## CO2 (space group Pa-3)
HSE06+D3 results
cell volume per atom: 15.3 Å³ per atom
experiment: volume = 14.82 Å³/atom (150 K, diffraction)

## CSe2 (space group P42/mnm), at 0.5 GPa, started as P41212
r2SCAN+D3(BJ) results
cell volume per atom: 28.7 Å³ per atom

## Al$_{4}$NP$_{2}$Sb (space group Amm2, No. 38)
PBEsol results
cell volume per atom: 19.1 Å³ per atom

## Cu$_{3}$Se$_{2}$ (space group R32, No. 155), +1.2% biaxial strain parallel to (0001)
PBEsol results
cell volume per atom: 16.3 Å³ per atom
experiment: unstrained Cu3Se2 (P-421m): volume = 17.54 Å³/atom (diffraction)

## InAl4P4As (space group I-4)
PBEsol+D3(BJ) results
cell volume per atom: 21.3 Å³ per atom

## MnN$_{2}$Se$_{2}$ (space group P$\bar{3}$m1, No. 164), -3% biaxial strain parallel to (0001)
rev-vdW-DF2 results
cell volume per atom: 19.6 Å³ per atom

## CSi$_{7}$ (space group P$\bar{4}$m2, No. 115), uniaxially strained by +3% along [110]
PBEsol results
cell volume per atom: 17.5 Å³ per atom

## CoRhBr$_{6}$ (space group R$\bar{3}$, No. 148)
r2SCAN results
cell volume per atom: 24.5 Å³ per atom

## zinc selenide (ZnSe) (space group P4$_{2}$/mnm, No. 136)
vdW-DF3-opt2 results
cell volume per atom: 24.0 Å³ per atom
experiment: ZnSe (F-43m): volume = 22.76 Å³/atom (diffraction)

## CsLuTe$_{2}$ (space group P6$_{3}$/mmc, No. 194)
MACE-MPA-0 (machine-learned potential) results
cell volume per atom: 39.0 Å³ per atom

## NpNi$_{2}$Pb$_{2}$ (space group I4/mmm, No. 139)
PBEsol results
cell volume per atom: 20.6 Å³ per atom

## AlGaO$_{3}$ (space group C2/c, No. 15)
SevenNet-l3i5 (machine-learned potential) results
cell volume per atom: 10.1 Å³ per atom

## Fe3In (space group P63/mmc)
r2SCAN results
cell volume per atom: 14.1 Å³ per atom

## Cu$_{2}$CdIn$_{2}$Se$_{5}$ (space group Cm, No. 8), -1.6% biaxial strain parallel to (001)
HSE06 results
cell volume per atom: 25.3 Å³ per atom

## GaSiSbN4 (space group R3)
PET-MAD-S 1.6 (machine-learned potential) results
cell volume per atom: 17.0 Å³ per atom

## KAcCl$_{4}$ (space group Imma, No. 74)
PBEsol results
cell volume per atom: 30.1 Å³ per atom

## C$_{30}$H$_{16}$N$_{9}$ (space group P$\bar{1}$, No. 2)
HSE06+D3(BJ) results
cell volume per atom: 11.4 Å³ per atom
experiment: volume = 11.43 Å³/atom (100 K, diffraction)

## AlB$_{5}$N$_{3}$As$_{3}$ (space group Amm2, No. 38)
GFN1-xTB (tight binding) results
remark: doubtful: it relaxed to a cell whose proportions differ from the given one's by over 8%
cell volume per atom: 12.5 Å³ per atom

## Cs4IrS4 (space group C2/m), +1.5% uniaxial strain along [100]
HSE06 results
remark: not the ground state
cell volume per atom: 36.6 Å³ per atom

## ferberite (iron tungstate) (space group P2/c, No. 13), +0.75% biaxial strain parallel to (001)
optB88-vdW results
cell volume per atom: 11.2 Å³ per atom
experiment: unstrained FeWO4 (P2/c): volume = 11.66 Å³/atom (diffraction)

## Sn3Ga (space group Pm-3m)
HSE06 results
cell volume per atom: 25.5 Å³ per atom

## tin monosulfide (SnS) (space group Imm2, No. 44), uniaxially strained by +2% along [001]
vdW-DF3-opt1 results
cell volume per atom: 24.4 Å³ per atom
experiment: unstrained SnS (Pnma): volume = 24.31 Å³/atom (diffraction)

## ordered Mg$_{1.5}$Zn$_{0.5}$Au (space group Cmmm, No. 65), uniaxially strained by -1% along [010]
r2SCAN results
cell volume per atom: 17.2 Å³ per atom

## Se$_{2}$S (space group P2$_{1}$, No. 4), pressurized to 4 GPa
r2SCAN+D3(BJ) results
cell volume per atom: 22.6 Å³ per atom

## CsBrF$_{2}$ (space group R$\bar{3}$m, No. 166)
vdW-DF-cx results
cell volume per atom: 31.3 Å³ per atom

## Nb$_{3}$Al$_{2}$Mo$_{4}$ (space group P$\bar{3}$m1, No. 164), uniaxially strained by -1.5% along [1$\bar{1}$00]
PBEsol results
cell volume per atom: 15.9 Å³ per atom

## zinc metavanadate (ZnV$_{2}$O$_{6}$) (space group Amm2, No. 38)
PBEsol results
cell volume per atom: 14.9 Å³ per atom
experiment: ZnV2O6 (C2): volume = 11.07 Å³/atom (diffraction)

## rhombohedral perovskite BiAlO$_{3}$, +1% biaxial strain parallel to (11$\bar{2}$0)
r2SCAN results
cell volume per atom: 11.3 Å³ per atom

## Os3Si (space group Fm-3m)
HSE06 results
cell volume per atom: 13.7 Å³ per atom

## L12 Ni$_{3}$Pt
SevenNet-l3i5 (machine-learned potential) results
cell volume per atom: 12.2 Å³ per atom

## mercury(II) cyanamide (HgCN$_{2}$) (space group P2$_{1}$/c, No. 14), -0.5% biaxial strain parallel to (001)
r2SCAN+rVV10 results
cell volume per atom: 15.0 Å³ per atom
experiment: unstrained HgCN2 (P21/c): volume = 15.25 Å³/atom (diffraction)

## Pt$_{2}$AgAuGa$_{4}$ (space group Pm, No. 6), +2% biaxial strain parallel to (010)
PET-OMat-S (machine-learned potential) results
cell volume per atom: 17.5 Å³ per atom